DFT results

Formula; Symmetry; System; measured; Functional; Remark; Result
PbGeSi4N8; I-4; -; -; r2SCAN meta-GGA; -; θD from elastic constants 684.5 K
SrMgAg2In2 intermetallic; P-3m1, trigonal; -; -; r2SCAN+SOC; -; V/N 24.9 Å^3/atom
RbMgCuTe2; I-4m2; +1% uniaxial strain along [110]; -; HSE06 hybrid DFT; doubtful; hole eff. mass (directional harmonic avg.) 0.579 m_e
ScMnH5; C2/c; -; -; PBEsol+DMFT; -; "largest paramagnetic-state d-shell local moment at long times 0.606 μB; maximum short-time (τ = 0) d-shell moment 1.832 μB; quasiparticle mass renormalization 1.595"
lanthanum gallium tin germanide (La4GaSnGe4); P4/m, tetragonal; -; -; PET-OMat-S (machine-learned potential); -; minimum optical phonon frequency ω_min at the Γ point (imaginary modes negative) 48.13 cm-1
TaZn7 intermetallic; Fm-3m, cubic; ε = +3% along [111], all other strain components zero; -; HSEsol; -; density of states within about 0.2 eV of the Fermi energy 0.186 states/eV per atom
Ca2LaTaO6; R-3; -; -; SOGGA; -; bulk elastic modulus 134 GPa
RuCo4Ni3 intermetallic; Pmm2, orthorhombic; -; -; DFT (PBEsol); -; "density of states within about 0.2 eV of the Fermi energy 1.253 states/eV per atom; spin polarization near EF -33.79 %; Voigt–Reuss–Hill shear modulus 128.2 GPa; Young's modulus (Voigt–Reuss–Hill average) 327.5 GPa; largest on-site spin moment 1.743 μB; polycrystalline Poisson's ratio ν (Hill average) 0.277"
cesium indium cadmium chloride (CsInCdCl6); P312, trigonal; -; -; MS1; doubtful; hole eff. mass (directional harmonic avg.) 5.508 m_e
hexagonal diamond Si; P63/mmc; -; Si (Fd-3m): volume 20.02 Å³/atom (298 K, diffraction); MS0; -; V/N 20.2 Å^3/atom
FeSbO4; I4_1md, tetragonal; -; -; PET-OMat-S (machine-learned potential); -; "C44 92.86 GPa; polycrystalline Poisson's ratio ν (Hill average) 0.329; longitudinal sound speed in the polycrystalline material 6.763 km s⁻¹; transverse acoustic velocity vT in polycrystalline form 3.416 km s⁻¹; θD from elastic constants 505.1 K"
ordered CdHf0.5Ti0.5O3; R3, rhombohedral; -; -; mBJ; doubtful; conduction-band effective mass 5.66 m_e
strontium hafnium selenide (Sr3Hf2Se7); I4/mmm, tetragonal; -; -; HSE06 hybrid DFT; -; computed minimum direct band gap 1.322 eV
CuFeBr2I2; C2, monoclinic; -; -; HISS; doubtful; hole eff. mass (directional harmonic avg.) 1.644 m_e
FeCo4In5; P4/mmm; -; -; SevenNet-l3i5 (machine-learned potential); -; V/N 15.5 Å^3/atom
strontium iridium oxide (SrIrO3); Imma, orthorhombic; -; -; DFT (PBEsol); -; formation energy -1.68 eV atom⁻¹
CsMn4O5F; P-4m2, tetragonal; -; -; PBE+U; -; V/N 13.5 Å^3/atom
Y2CoIr2Rh intermetallic; C2/m, monoclinic; -; -; PBEsol+DMFT; -; "largest paramagnetic-state d-shell local moment at long times 0.459 μB; maximum short-time (τ = 0) d-shell moment 1.552 μB; quasiparticle mass renormalization 1.314"
Mg2Co2Ga intermetallic; Immm, orthorhombic; -; -; r2SCAN meta-GGA; doubtful; V/N 15.3 Å^3/atom
lead tin oxide (PbSnO3); P4/mbm, tetragonal; -; PbSnO3 (Fd-3m): volume 15.39 Å³/atom (diffraction); DFT (PBEsol); -; V/N 13.5 Å^3/atom
barium hafnium oxide (Ba2HfO4); I4/mmm, tetragonal; under 15 GPa pressure; -; r2SCAN meta-GGA; -; V/N 15.1 Å^3/atom
MoCo2Al3 intermetallic; P4/mmm, tetragonal; -; -; RPA@r2SCAN; -; formation energy -0.35 eV atom⁻¹
Co8Sn intermetallic; I4/mmm, tetragonal; FM state; -; r2SCAN meta-GGA; -; formation energy 0.06 eV atom⁻¹
monoclinic benzene (C6H6); -; -; -; r2SCAN meta-GGA; -; conduction-band effective mass 1.53 m_e
In2GaAlP4; R3m; +1.6% biaxial strain in the (0001) plane; unstrained Al0.25Ga0.25In0.5P (alloy, F-43m): band gap 2.25 eV (disordered alloy, at direct-indirect crossover composition); PBE0; -; computed bandgap 2.25 eV
calcium lead sulfide (CaPb2S3); I4/mmm, tetragonal; -; -; WC; -; computed bandgap 0.95 eV
C8H4Cl2N2; C2/c, monoclinic; under 2 GPa pressure; -; rVV10; -; hole eff. mass (directional harmonic avg.) 1.498 m_e
Lu5Ru4In intermetallic; P4/mmm, tetragonal; lattice parameters set to Sc5Ru4In values; -; r2SCAN+SOC; -; density of states within about 0.2 eV of the Fermi energy 0.531 states/eV per atom
Mn5Ga3 intermetallic; I4/mcm, tetragonal; -; -; MACE-MPA-0 (machine-learned potential); without LO-TO splitting; highest Γ-point phonon frequency 249 cm-1
Mg2TiPb intermetallic; P4/mmm, tetragonal; -; -; r2SCAN meta-GGA; -; "density of states within about 0.2 eV of the Fermi energy 0.595 states/eV per atom; Fermi velocity averaged over the Fermi surface 3.936 10⁵ m/s; Voigt–Reuss–Hill shear modulus 45.04 GPa; Young's modulus (Voigt–Reuss–Hill average) 110.5 GPa; C11 122.0 GPa; C12 51.60 GPa"
niobium zirconium tungsten carbide (NbZrW2C4); Imma, orthorhombic; Imma ordering, 46% unlike pairs; -; DFT (PBEsol); -; "density of states within about 0.4 eV of the Fermi energy 0.351 states/eV per atom; relative energy vs. P2/m ordering -0.151 meV atom⁻¹"
sodium magnesium bismuth iodide (NaMgBiI6); P312, trigonal; -; -; DFT (PBEsol); -; "C33 18.80 GPa; C44 5.08 GPa; polycrystalline Poisson's ratio ν (Hill average) 0.319; longitudinal sound speed in the polycrystalline material 2.191 km s⁻¹; transverse acoustic velocity vT in polycrystalline form 1.130 km s⁻¹; θD from elastic constants 111.5 K"